Calculated properties

GGA-PBEsol run on trigonal SiGe (P-3m1), -4.5% uniaxial strain along [0001] finished: volume per atom = 20.8 Å³/atom
LDA run on ZrMoS8 (P422) finished: volume per atom = 18.0 Å³/atom
MS2 run on B2 YZn finished: volume per atom = 22.3 Å³/atom; vs experiment: volume = 22.90 Å³/atom (diffraction)
GFN1-xTB (tight binding) run on CsCl-type NiSi finished: volume per atom = 13.0 Å³/atom; vs experiment: NiSi (Pnma): volume = 12.15 Å³/atom (diffraction)
MACE-MPA-0 (machine-learned potential) run on rhombohedral B2Al3As3Sb2 (R3m) finished: volume per atom = 21.6 Å³/atom
PET-MAD-S 1.6+D3(BJ) (machine-learned potential) run on monoclinic Mo4SSe7 (Pm), +3% biaxial strain in the (001) plane finished: volume per atom = 21.4 Å³/atom
r²SCAN run on orthorhombic TaW (Imma) finished: volume per atom = 16.9 Å³/atom
PET-MAD-S 1.6 (machine-learned potential) run on WReO6 (P4/mmm), at 7.5 GPa finished: volume per atom = 13.0 Å³/atom
PET-MAD-S 1.6 (machine-learned potential) run on tetragonal SrBaZr2O6 (P4/mmm) finished: volume per atom = 14.5 Å³/atom
r²SCAN run on orthorhombic Mg2Zn2STe3 (Pmm2) finished: volume per atom = 28.3 Å³/atom
PET-MAD-S 1.6 (machine-learned potential) run on monoclinic HfZrAs2P2 (Pm), +1.2% uniaxial strain along [100] finished: volume per atom = 18.0 Å³/atom
LAK run on linzhiite (FeSi2), +1.5% uniaxial strain along [100] finished: volume per atom = 12.5 Å³/atom; vs experiment: unstrained FeSi2 (P4/mmm): volume = 12.88 Å³/atom (diffraction)